Computed values

r²SCAN-L predicts that AlSb (aluminium antimonide) in Cmcm (remark: doubtful: it relaxed to a cell whose proportions differ from the given one's by over 8%) has an energy of formation of -0.01 eV per atom. In the lab, AlSb (F-43m) shows a formation enthalpy of -12.034 kcal/mol (298 K).
PBEsol predicts that SnLuO in P4/nmm has an energy of formation of -2.20 eV per atom.
PET-OMat-S (machine-learned potential) gives Ir7Zr in Fm-3m an energy of formation of -0.36 eV per atom.
rVV10 gives TiZrTe6 in P-1 an energy of formation of -0.54 eV per atom.
r²SCAN+rVV10 gives PbNi4Ca4 in C2/m an energy of formation of -0.15 eV per atom.
HSE06 gives NbTiSe2Te2 in P3m1 (remark: doubtful: it includes the strain energy of another functional's geometry) an energy of formation of -0.88 eV per atom.
LDA gives Ni2IrCo3 in P2/m (remark: doubtful: it includes the strain energy of another functional's geometry) an energy of formation of 0.07 eV per atom.
r2SCAN gives Al5Co3PtIr in P4mm an energy of formation of -0.74 eV per atom.
PET-OMat-S (machine-learned potential) predicts that CaTiIrAl in F-43m has an energy of formation of -0.40 eV per atom.
r2SCAN predicts that LaScSe3 in P21/m has an energy of formation of -2.08 eV per atom.
PET-OMAD-S (machine-learned potential) predicts that InCdLiTe2Se in P1 (P1 order with 56% unlike pairs) has an energy of formation of -0.58 eV per atom.
r²SCAN-L gives langasite-type Ca3Al3Si2TaO14 an energy of formation of -3.20 eV per atom.
N12 predicts that PbAl2BaO6 in R-3 has an energy of formation of -2.28 eV per atom.
optPBE-vdW predicts that Ga3In5N8 in C2/m (remark: doubtful: it includes the strain energy of another functional's geometry) has an energy of formation of 0.18 eV per atom.
PBEsol predicts that InNiAuAg in P3m1 has an energy of formation of 0.11 eV per atom.
RPA@r²SCAN predicts that Na2KP in R3m has an energy of formation of -0.39 eV per atom.
SevenNet-0 (machine-learned potential) gives ZnCo2Fe in Fm-3m an energy of formation of -0.10 eV per atom.
r2SCAN gives C20H8I2Mn2O8S2 in P-1 (remark: doubtful: it includes the strain energy of another functional's geometry) an energy of formation of -0.35 eV per atom.
r²SCAN+rVV10 gives ZrNiLa2O6 in R-3 (remark: not the ground state; doubtful: it includes the strain energy of another functional's geometry) an energy of formation of -3.27 eV per atom.
BEEF-vdW predicts that In2Mg2Se3Te2 in P-3m1 has an energy of formation of -0.75 eV per atom.
RPA@r²SCAN gives Ca2HfBiO6 in C2/m an energy of formation of -2.70 eV per atom.
vdW-DF predicts that Mg8SSe7 in P3m1 (remark: doubtful: it includes the strain energy of another functional's geometry) has an energy of formation of -1.43 eV per atom.
optB88-vdW gives SnNiCu2 in P4/mmm an energy of formation of 0.04 eV per atom. When SnNiCu2 (alloy, Fm-3m) is measured, the formation enthalpy is -56.39 kJ/mol (298 K, tin solution drop calorimetry).
LDA predicts that PbMgSSe in R3m has an energy of formation of -0.95 eV per atom.